PET-MAD, harmonic (on a structure that the potential relaxed and DFT didn't) gives claudetite II (As2O3) (space group P21/c) a minimum optical mode frequency at Γ from a machine-learning force field (MLFF, imaginary modes negative) of 18 cm^-1, a MLIP highest zone-center phonon frequency without the non-analytical correction of 817 cm^-1, a phonon ω$_{min}$ over cell-doubling q (ML potential, < 0 if imaginary) of -5 cm^-1 and a highest phonon frequency from a machine-learned interatomic potential of 821 cm^-1. Measurements on As2O3 (P21/c) find a highest zone-centre phonon of 814 cm⁻¹ (Raman). PET-OMat, harmonic (on a structure that the potential relaxed and DFT didn't) gives Co1 Fe1 Mn1 (space group Pnma) a minimum optical mode frequency at Γ from a machine-learning force field (MLFF, imaginary modes negative) of 134 cm^-1, a MLIP highest zone-center phonon frequency without the non-analytical correction of 299 cm^-1, a phonon ω$_{min}$ over cell-doubling q (ML potential, < 0 if imaginary) of 71 cm^-1, a most negative phonon frequency (MLIP, 0 if no imaginary modes) of 0 cm^-1, a highest phonon frequency from a machine-learned interatomic potential of 306 cm^-1 and a mean phonon frequency ⟨ω⟩ (MLIP) of 216 cm^-1.